crystal, symmetry, system, functional, remark, result, expt.
tetragonal IrNa4O4, "I4/m, #87", -, DFT-PBE, -, a-axis length 7.262 Å; unit-cell edge length c 4.762 Å; calculated density 4.605 g/cm^3; ⟨dNN⟩ 2.101 Å; min. Ir–1NN distance 1.938 Å; maximum distance from Ir to its first-shell neighbors 1.938 Å, "a = 7.184, c = 4.725 Å (tetragonal, 300 K, powder XRD)"
monoclinic Cu3NaF7, "C2/c, #15", -1.5% isotropic strain within the (010) plane, DFT-PBE, doubtful, a-axis length 12.12 Å; cell length b 7.611 Å; unit-cell edge length c 6.931 Å; calculated density 4.154 g/cm^3; ⟨dNN⟩ 1.953 Å; min. F–1NN distance 1.899 Å, "Cu3NaF7 (C2/c): a = 12.124, b = 7.344, c = 6.924 Å (diffraction structure refinement, on the paper's own axes)"
rhombohedral AlGaZn3O6, "R3m, #160", uniaxial strain ∥ [0001]: +3%, DFT-PBEsol, -, a-axis length 3.132 Å; unit-cell edge length c 42.81 Å; calculated density 5.324 g/cm^3; ⟨dNN⟩ 1.949 Å; min. O–1NN distance 1.809 Å; maximum distance from O to its first-shell neighbors 2.073 Å, -
Bi2Te2Se, -, isolated sheet, DFT-PBEsol, -, a-axis length 4.262 Å; ⟨dNN⟩ 3.037 Å; out-of-plane distance between the outermost atoms 7.207 Å; min. Bi–1NN distance 3.028 Å; maximum distance from Bi to its first-shell neighbors 3.072 Å, -
SnSSe, R3m, -, DFT-PBEsol, -, a-axis length 7.499 Å; unit-cell edge length c 18.32 Å; calculated density 5.131 g/cm^3; ⟨dNN⟩ 2.622 Å; min. Sn–1NN distance 2.576 Å; maximum distance from Sn to its first-shell neighbors 2.711 Å, -
orthorhombic ordered CdSe0.6Te0.4, "Imm2, #44", -, DFT-PBE, -, a-axis length 4.506 Å; cell length b 22.55 Å; unit-cell edge length c 6.348 Å; calculated density 5.428 g/cm^3; ⟨dNN⟩ 2.719 Å; min. Se–1NN distance 2.682 Å, -
orthorhombic titanium monosilicide, "Cmmm, #65", under 2.5 GPa pressure, DFT-PBEsol, -, a-axis length 3.614 Å; cell length b 4.065 Å; unit-cell edge length c 3.773 Å; calculated density 4.550 g/cm^3; ⟨dNN⟩ 2.612 Å; min. Si–1NN distance 2.612 Å, TiSi (Pnma) at ambient pressure: density 4.21 g/cm³ (X-ray)
tetragonal Pd3Co, "P4/mmm, #123", under 4 GPa pressure, DFT-PBEsol, -, a-axis length 3.102 Å; unit-cell edge length c 5.641 Å; calculated density 11.57 g/cm^3; ⟨dNN⟩ 2.584 Å; d_min(Pd–any atom) 2.558 Å, -
monoclinic ruthenium tetraoxide, "C2/c, #15", -0.75% isotropic strain within the (100) plane, r²SCAN+D3(BJ), -, a-axis length 9.162 Å; cell length b 4.275 Å; unit-cell edge length c 8.209 Å; calculated density 3.808 g/cm^3; ⟨dNN⟩ 1.688 Å; min. Ru–1NN distance 1.688 Å, "unstrained RuO4 (monoclinic, C2/c): density 3.29 g/cm³ (298 K)"
low quartz (silicon(IV) oxide), -, uniaxial strain ∥ [1-100]: +1.5%, DFT-PBEsol, -, a-axis length 5.012 Å; unit-cell edge length c 5.446 Å; calculated density 2.547 g/cm^3; ⟨dNN⟩ 1.621 Å; min. Si–1NN distance 1.620 Å; maximum distance from Si to its first-shell neighbors 1.625 Å, "unstrained SiO2 (α quartz, P3121): a = 4.9, c = 5.39 Å (298 K); unstrained SiO2 (α-quartz (low quartz), P3121): density 2.65 g/cm³"
tetragonal MnHf10Sb5, "I422, #97", -, DFT-PBE, -, a-axis length 11.02 Å; unit-cell edge length c 5.559 Å, -
MnCoB2, Pmn21, -0.5% uniaxial strain along [100], DFT-PBEsol, -, a-axis length 2.995 Å; cell length b 5.233 Å; unit-cell edge length c 3.979 Å; calculated density 7.218 g/cm^3; ⟨dNN⟩ 1.956 Å; min. Co–1NN distance 2.079 Å, -
monoclinic Sc3Y2N5, "C2/m, #12", +1.5% isotropic strain within the (001) plane, DFT-PBEsol, -, a-axis length 10.48 Å; cell length b 4.725 Å; unit-cell edge length c 7.348 Å; calculated density 4.980 g/cm^3; ⟨dNN⟩ 2.259 Å; min. Y–1NN distance 2.309 Å, -
Fe2PtPd3Ni2, Pmm2, -, DFT-PBEsol, -, a-axis length 3.717 Å; cell length b 3.752 Å; unit-cell edge length c 7.446 Å; calculated density 11.89 g/cm^3; ⟨dNN⟩ 2.582 Å; min. Pd–1NN distance 2.535 Å, -
marcasite-type FeSe2, Pnnm, -, DFT-PBE, doubtful, a-axis length 4.809 Å; cell length b 5.788 Å; unit-cell edge length c 3.606 Å; calculated density 7.075 g/cm^3; ⟨dNN⟩ 2.372 Å, "a = 4.789, b = 5.777, c = 3.579 Å (148 K, diffraction, on the paper's own axes), density 7.134 g/cm³ (300 K)"
CuInSn2P4, I-4, +2.4% uniaxial strain along [001], DFT-PBEsol, -, a-axis length 5.647 Å; unit-cell edge length c 11.66 Å; calculated density 4.820 g/cm^3; ⟨dNN⟩ 2.378 Å; min. P–1NN distance 2.280 Å; maximum distance from P to its first-shell neighbors 2.552 Å, -
trigonal HgPb2Se3, "P-3m1, #164", -, DFT-PBE, -, a-axis length 4.317 Å; unit-cell edge length c 10.40 Å; calculated density 8.424 g/cm^3; ⟨dNN⟩ 3.013 Å; min. Se–1NN distance 2.942 Å; maximum distance from Se to its first-shell neighbors 3.088 Å, -
hexagonal CuAgCo2, "P-6m2, #187", -, DFT-PBEsol, -, a-axis length 2.579 Å; unit-cell edge length c 8.598 Å; calculated density 9.697 g/cm^3; ⟨dNN⟩ 2.521 Å, -
beta-lithium aluminide, "Fd-3m, #227", -, DFT-PBEsol, -, a-axis length 6.313 Å; calculated density 1.791 g/cm^3; ⟨dNN⟩ 2.733 Å, "a = 6.37 Å (δ, cubic), density 1.725 g/cm³ (δ, cubic)"
monoclinic Mo2Nb2Ta2C3, "C2/m, #12", -1.5% isotropic strain within the (001) plane, DFT-PBEsol, -, a-axis length 10.89 Å; cell length b 3.035 Å; unit-cell edge length c 7.208 Å; calculated density 11.08 g/cm^3; ⟨dNN⟩ 2.126 Å; min. Mo–1NN distance 2.116 Å, -
tetragonal GaCd2CuS4, "I-42m, #121", -, DFT-PBE, -, a-axis length 5.611 Å; unit-cell edge length c 11.39 Å; calculated density 4.504 g/cm^3; ⟨dNN⟩ 2.390 Å; min. S–1NN distance 2.333 Å; maximum distance from S to its first-shell neighbors 2.550 Å, -
Pb2Hf2N3F3, Pmmm, -, DFT-PBE, -, a-axis length 4.111 Å; cell length b 4.244 Å; unit-cell edge length c 8.714 Å; calculated density 9.506 g/cm^3; ⟨dNN⟩ 2.272 Å; min. Hf–1NN distance 2.037 Å, -
CrMoN2, Cc, -, DFT-PBE, doubtful, a-axis length 5.597 Å; cell length b 9.778 Å; unit-cell edge length c 5.404 Å; calculated density 7.904 g/cm^3; ⟨dNN⟩ 2.042 Å; conventional unit-cell parameter β 90.05 °, -
3R-MoTe2, R3m, -, rev-vdW-DF2, -, a-axis length 3.540 Å; unit-cell edge length c 21.13 Å; calculated density 7.628 g/cm^3; ⟨dNN⟩ 2.731 Å, "MoTe2 (2H (α), P63/mmc): density 7.8 g/cm³"